Calculations on In₂Au₃Pd₂ in C2/m with DFT-r2SCAN yield an energy of formation of -0.3 eV per atom.
With DFT-HSE06, we obtain for Mn2P2O7 in P21/c a largest spin moment on one atom of 4.247 μB.
With DFT-HSE06, we obtain for an isolated sheet of Sn₂HfS₆ an electron affinity of 5.4 eV.
Calculations on Pd₂Ir₇La₃ in R3̄m with DFT (LDA) yield a density of states within about 0.4 eV of the Fermi level of 0.850 states/eV per atom.
With r2SCAN0, we obtain for Ag₂SbInTe₄ in C2 (lattice parameters set to Ag₂SbGaTe₄ values) a theoretical band gap of 1.6 eV.
With DFT-r2SCAN, we obtain for Zr₂LaNaO₆ in C2/c an energy relative to the R3 structure of 133.7 meV/atom.
Calculations on monoclinic indium monoselenide with rVV10 yield an energy of formation of -0.5 eV per atom. In experiments on InSe (R3m), the formation enthalpy is -118 kJ/mol (powder, 298 K, standard enthalpy from Barin's thermochemical tables).
With DFT (LDA), we obtain for Al₄PtRh₃ in Pmmm (remark: doubtful: it includes the strain energy of another functional's geometry) an energy of formation of -1.1 eV per atom.
With DFT-r2SCAN, we obtain for PbCdSn2TeSe3 in Pmm2 a density of 6.819 g/cm³ and a mean distance to the nearest neighbour of 2.971 Å.
With DFT-HSE06, we obtain for NdLiSe₂ in R3̄m a theoretical band gap of 2.1 eV.
With DFT-r2SCAN, we obtain for IrMn₂O₄ in P2/m a volume of 11 Å³ per atom.
With PBEsol+DMFT, we obtain for CrTiMo₂N₄ in Imma a largest lasting moment of a d shell in the paramagnet of 2.698 μB and a largest instantaneous moment of a d shell of 2.963 μB.
Calculations on OsS2Br12 in C2/m (at 0.5 GPa) with HISS yield a theoretical band gap of 1.8 eV.
Calculations on CoFeCr₆B₄ in Amm2 ((001) biaxial strain, ε = +1.6%) with DFT-PBEsol yield a volume of 9 Å³ per atom.
With HISS, we obtain for PtNb₈ in Fmmm a density of states within about 0.2 eV of the Fermi level of 0.634 states/eV per atom.
Calculations on C₆H₁₄O₅ in C2 with rVV10 yield a lowest optical phonon at the zone centre (negative if imaginary) of 78.66 cm⁻¹.
With DFT-PBEsol, we obtain for Mo₂Cr₂NbTa in Imm2 a volume of 15 Å³ per atom.
Calculations on Ti2Ag in I4/mmm (+1.5% uniaxial strain along [100]) with DFT-PBEsol yield a volume of 17 Å³ per atom.
Calculations on scheelite-type lanthanum arsenate with DFT-HSE06 yield a volume of 13 Å³ per atom.
With DFT-HSE06, we obtain for Al₂Ga₄As₃Sb₃ in P3m1 ((0001) biaxial strain, ε = -3%) a theoretical band gap of 0.5 eV.
Calculations on Mg2LaZnAs3 in P63/mmc (on the lattice of Mg2LaZnP3) with DFT-PBEsol yield a theoretical smallest direct gap of 1.033 eV.
With DFT-HSE06, we obtain for Sr3Lu2O5Te in P4/mmm an elastic constant C33 of 105.9 GPa, an elastic constant C44 of 27.54 GPa, a Poisson's ratio (Hill average) of 0.331, a longitudinal speed of sound in a polycrystal of 4.745 km/s, a transverse speed of sound in a polycrystal of 2.384 km/s and an elastic Debye temperature of 298.1 K.
With PET-MAD-S 1.6 (machine-learned potential), we obtain for CaCsClBr₂ in Cmcm a lowest optical phonon at the zone centre (negative if imaginary) of 41.08 cm⁻¹.
With DFT-PBEsol, we obtain for IrNiCsCl₆ in P312 (remark: without LO-TO splitting) a top optical phonon of 338 cm⁻¹.
With PET-OMAD-S (machine-learned potential), we obtain for Zr₂N₂Te in P6₃/mmc a lowest optical phonon at the zone centre (negative if imaginary) of 68.63 cm⁻¹.
With DFT-PBEsol, we obtain for Ga₃PdNi₂Mg₃ in P6̄ (ε_[112̄0] = +2%, uniaxial) (remark: doubtful) an energy relative to the unstrained cell of 2.061 meV/atom.
Calculations on Mn₇Ag₂Ru₃ in P3m1 with DFT-PBEsol yield a density of states within about 0.4 eV of the Fermi level of 1.181 states/eV per atom, a spin polarisation near the Fermi level of -3.32 % and a largest spin moment on one atom of 0.640 μB.
Calculations on NpCs₂I₆ in Fm3̄m with DFT-r2SCAN yield an energy of formation of -1.7 eV per atom.
Calculations on C₅H₅NO₃ in P1̄ with rVV10 yield a theoretical smallest direct gap of 3.377 eV.
Calculations on Pb₅S₂SeTe₂ in I4mm with DFT-PBEsol yield a lowest optical phonon at the zone centre (negative if imaginary) of -49.04 cm⁻¹.
With r2SCAN+rVV10, we obtain for PtCo₈ in I4/mmm (lattice parameters set to Co₈Ni values) a density of states within about 0.2 eV of the Fermi level of 0.774 states/eV per atom, a spin polarisation near the Fermi level of -66.98 % and a largest spin moment on one atom of 1.915 μB.
Calculations on Cu₂IrCoHf₂Sc₂ in P4̄m2 with optPBE-vdW (remark: doubtful: it includes the strain energy of another functional's geometry) yield an energy of formation of -0.5 eV per atom.